Task: estimate the PBE result for LiMg2NTe in P4/mmm.
Answer: mean atomic volume 16.2 Å³/atom

Task: estimate the r²SCAN result for BeP2O6 in I-42d.
Answer: mean atomic volume 12.2 Å³/atom
In the lab, BeP2O6 (P21/c) shows a volume of 11.51 Å³/atom (diffraction).

Q: What does r²SCAN give for BiMg2AlO6 in R3?
A: The mean atomic volume is 10.7 Å³/atom.

Q: What does r²SCAN give for LiCu5Si2 in P4/mmm?
A: The mean atomic volume is 11.6 Å³/atom.

Q: What does r²SCAN+rVV10 give for Ac2MgSb4 in Pccm?
A: The mean atomic volume is 32.7 Å³/atom.

Q: What does r²SCAN give for Li3BN2 in C2/c?
A: The net spin moment is 0.00 μB/atom.

Q: What does r²SCAN give for Lu2Pd2In in P4/mbm?
A: The ΔHf is -0.91 eV atom⁻¹.

Q: What does r²SCAN give for YFeC in P42/mmc?
A: The mean atomic volume is 16.0 Å³/atom.